monoclinic Cu2SiS3: calculated and measured properties

### Lattice thermal conductivity at 300 K
| source | value | notes |
|---|---|---|
| experiment | 1.2 W/(m K) | thermal conductivity, low-temperature allotrope, polycrystal, 298 K |
| Boltzmann equation in the hybrid HSE06, by the Boltzmann equation in HSE06 | 2.77 W/(m K) | calculated |
| Boltzmann equation in the hybrid HSE06 | 2.77 W/(m K) | calculated |
| Boltzmann equation in r2SCAN+rVV10 | 4.97 W/(m K) | calculated |
| r²SCAN | 4.5 W/(m K) | calculated |
| Boltzmann equation in r2SCAN | 4.54 W/(m K) | calculated |

### Band gap
| source | value | notes |
|---|---|---|
| experiment | 2.56 eV | powder |
| PBE | 1.05 eV | calculated |
| PBEsol | 1.20 eV | calculated |
| r2SCAN-L | 1.39 eV | calculated |
| SCAN+rVV10 | 1.57 eV | calculated |
| mBJ | 1.75 eV | calculated |
| GW (G0W0 from r2SCAN) | 1.92 eV | calculated |
| AM05 | 1.45 eV | calculated |
| r2SCAN+D3(BJ) | 1.61 eV | calculated |
| r²SCAN | 1.61 eV | calculated |
| PBE0 | 3.23 eV | calculated |
| HSEsol+SOC | 2.57 eV | calculated |
| HSEsol | 2.41 eV | calculated |
| HSE12 | 2.93 eV | calculated |
| OFR2 | 1.29 eV | calculated |

### Density
| source | value | notes |
|---|---|---|
| experiment | 3.63 g/cm³ | low-temperature |
| experiment | 3.924 g/cm³ | monoclinic, from X-ray cell |
| experiment | 3.9 g/cm³ | monoclinic, low-temperature modification, experimental density |
| PBE | 3.89 g/cm³ | calculated |
| PBEsol | 4.042 g/cm³ | calculated |
| r2SCANh | 3.98 g/cm³ | calculated |
| r2SCAN+rVV10 | 4.04 g/cm³ | calculated |
| HSEsol | 4.04 g/cm³ | calculated |
| r²SCAN | 3.99 g/cm³ | calculated |
| HSE06 | 3.9 g/cm³ | calculated |